{"compound": "TaSSe", "system": "ultrathin sheet", "method": "DFT-PBEsol", "density of states within about 0.2 eV of the Fermi level [states/eV per atom]": 0.807, "mean in-plane Young's modulus of the sheet [N/m]": 99.53}
{"compound": "Fe6Al2O", "space_group": "Fm-3m", "method": "DFT-r2SCAN", "density of states within about 0.2 eV of the Fermi level [states/eV per atom]": 0.851, "spin polarisation near the Fermi level [%]": -49.09, "largest spin moment on one atom [μB]": 2.771}
{"compound": "NbPt6Sn", "space_group": "No. 123", "method": "DFT-HSE06", "density of states within about 0.2 eV of the Fermi level [states/eV per atom]": 0.454}
{"compound": "Y4CGe2", "space_group": "No. 139", "method": "SCAN+rVV10", "density of states within about 0.2 eV of the Fermi level [states/eV per atom]": 0.099}
{"compound": "Sc4PAsSb2", "space_group": "No. 10", "method": "vdW-DF-C09", "density of states within about 0.2 eV of the Fermi level [states/eV per atom]": 0.201}
{"compound": "L21 MnCo2Ge", "system": "+2% biaxial strain in the (111) plane", "method": "DFT-HSE06", "density of states within about 0.2 eV of the Fermi level [states/eV per atom]": 0.598, "spin polarisation near the Fermi level [%]": -48.74, "largest spin moment on one atom [μB]": 3.744, "energy relative to the unstrained cell [meV/atom]": 4.698, "mean in-plane stress, positive in tension [GPa]": 3.149, "measured": "unstrained MnCo2Ge (Fm-3m): ordered moment 3.25 μB (for Mn, XMCD)"}
{"compound": "Pu2Co", "space_group": "No. 189", "method": "PBEsol+SOC", "density of states within about 0.2 eV of the Fermi level [states/eV per atom]": 3.451, "largest spin moment on one atom [μB]": 4.619, "largest orbital moment on one atom, in size [μB]": 2.234}
{"compound": "Mn5In", "space_group": "Cmmm", "method": "DFT-r2SCAN", "remark": "doubtful: it relaxed to a cell whose proportions differ from the given one's by over 8%", "density of states within about 0.2 eV of the Fermi level [states/eV per atom]": 0.513, "spin polarisation near the Fermi level [%]": -30.40, "largest spin moment on one atom [μB]": 3.975}
{"compound": "In2AlP3", "space_group": "No. 139", "system": "on the lattice of In2AlAs3", "method": "DFT-r2SCAN", "density of states within about 0.2 eV of the Fermi level [states/eV per atom]": 0.481}
{"compound": "TaW2S2Se4", "space_group": "No. 156", "method": "rVV10", "density of states within about 0.2 eV of the Fermi level [states/eV per atom]": 0.347}
{"compound": "Pt3FePdNi3", "space_group": "P4mm", "method": "DFT-HSE06", "density of states within about 0.2 eV of the Fermi level [states/eV per atom]": 0.332, "spin polarisation near the Fermi level [%]": -32.46, "largest spin moment on one atom [μB]": 3.505}
{"compound": "RuPtPdCu", "space_group": "F-43m", "system": "on the lattice of FePtPdCu", "method": "r2SCAN+rVV10", "density of states within about 0.2 eV of the Fermi level [states/eV per atom]": 0.751, "mean Fermi velocity [10⁵ m/s]": 2.738, "spin polarisation near the Fermi level [%]": -27.53, "largest spin moment on one atom [μB]": 1.994}
{"compound": "MnP-type tungsten phosphide", "method": "DFT (LDA)", "density of states within about 0.2 eV of the Fermi level [states/eV per atom]": 0.411}
{"compound": "Y3PbC", "space_group": "No. 221", "system": "+1.6% biaxial strain in the (110) plane, other dimensions held", "method": "DFT-HSE06", "density of states within about 0.2 eV of the Fermi level [states/eV per atom]": 0.393}
{"compound": "WAl5", "space_group": "No. 155", "system": "+2% biaxial strain in the (10-10) plane", "method": "LDA+SOC", "density of states within about 0.2 eV of the Fermi level [states/eV per atom]": 0.274, "energy relative to the unstrained cell [meV/atom]": 10.95, "mean in-plane stress, positive in tension [GPa]": 5.770}
{"compound": "ScTa6Nb2", "space_group": "No. 164", "method": "SCAN", "remark": "doubtful", "density of states within about 0.2 eV of the Fermi level [states/eV per atom]": 1.173}
{"compound": "Nb2S3Te", "system": "ultrathin sheet, +1.6% uniaxial strain along a shortest lattice vector", "method": "DFT-PBEsol", "density of states within about 0.2 eV of the Fermi level [states/eV per atom]": 0.839, "energy relative to the unstrained cell [meV/atom]": 1.468, "uniaxial stress, positive in tension [N/m]": 0.738}
{"compound": "SrMnP", "space_group": "No. 129", "system": "at 3 GPa", "method": "DFT (LDA)", "density of states within about 0.2 eV of the Fermi level [states/eV per atom]": 0.757, "spin polarisation near the Fermi level [%]": -38.94, "largest spin moment on one atom [μB]": 1.299, "magnetocrystalline anisotropy (positive for an easy axis) [meV/atom]": 0.094, "magnetocrystalline anisotropy per volume (positive for an easy axis) [MJ/m³]": 0.770, "orbital moment of the most magnetic element [μB]": 0.025}
{"compound": "AuNiS2", "space_group": "No. 13", "method": "optPBE-vdW", "density of states within about 0.2 eV of the Fermi level [states/eV per atom]": 0.582}
{"compound": "NiPd2Fe", "space_group": "P4/mmm", "system": "+2% biaxial strain in the (001) plane", "method": "DFT-PBEsol", "density of states within about 0.2 eV of the Fermi level [states/eV per atom]": 0.860, "mean Fermi velocity [10⁵ m/s]": 2.763, "spin polarisation near the Fermi level [%]": -66.35, "largest spin moment on one atom [μB]": 3.167, "magnetocrystalline anisotropy (positive for an easy axis) [meV/atom]": -0.064, "magnetocrystalline anisotropy per volume (positive for an easy axis) [MJ/m³]": -0.776}
{"compound": "NbPtS2Se2", "space_group": "No. 6", "system": "at 1 GPa", "method": "r2SCAN+D3(BJ)", "density of states within about 0.2 eV of the Fermi level [states/eV per atom]": 0.490}
{"compound": "TaRh5", "space_group": "Cmmm", "system": "-0.5% biaxial strain in the (010) plane", "method": "r2SCAN+SOC", "density of states within about 0.2 eV of the Fermi level [states/eV per atom]": 0.750}
{"compound": "Sc4P3S", "space_group": "No. 65", "system": "+1.6% biaxial strain in the (100) plane, other dimensions held", "method": "DFT (LDA)", "density of states within about 0.2 eV of the Fermi level [states/eV per atom]": 0.219, "energy relative to the unstrained cell [meV/atom]": 7.322, "mean in-plane stress, positive in tension [GPa]": 4.044}
{"compound": "CaFeIrGe2", "space_group": "No. 119", "system": "-0.75% biaxial strain in the (100) plane", "method": "DFT-HSE06", "density of states within about 0.2 eV of the Fermi level [states/eV per atom]": 0.285, "spin polarisation near the Fermi level [%]": 16.34, "largest spin moment on one atom [μB]": 3.187}
{"compound": "Ru2CoCu5", "space_group": "No. 156", "method": "DFT-PBEsol", "density of states within about 0.2 eV of the Fermi level [states/eV per atom]": 0.870, "spin polarisation near the Fermi level [%]": -10.49, "largest spin moment on one atom [μB]": 1.114}
{"compound": "Ir3Pt2Ni", "space_group": "No. 12", "method": "optB86b-vdW", "density of states within about 0.2 eV of the Fermi level [states/eV per atom]": 1.376}
{"compound": "Pt3AgCu4", "space_group": "No. 25", "system": "-2% uniaxial strain along [010]", "method": "BEEF-vdW", "density of states within about 0.2 eV of the Fermi level [states/eV per atom]": 0.467}
{"compound": "Ta2MoGa2", "space_group": "No. 127", "method": "mBEEF", "density of states within about 0.2 eV of the Fermi level [states/eV per atom]": 0.289}
{"compound": "Sc3RuRh2Ga3", "space_group": "No. 189", "method": "DFT-PBEsol", "remark": "doubtful", "density of states within about 0.2 eV of the Fermi level [states/eV per atom]": 0.745}
{"compound": "La2Sc2HfZrPt4", "space_group": "No. 21", "method": "r2SCAN+SOC", "density of states within about 0.2 eV of the Fermi level [states/eV per atom]": 0.798}
{"compound": "SrMg6Al2", "space_group": "No. 123", "method": "DFT-PBEsol", "remark": "doubtful", "density of states within about 0.2 eV of the Fermi level [states/eV per atom]": 0.391}
{"compound": "Sc3TaCo4", "space_group": "No. 123", "method": "DFT (LDA)", "density of states within about 0.2 eV of the Fermi level [states/eV per atom]": 0.892}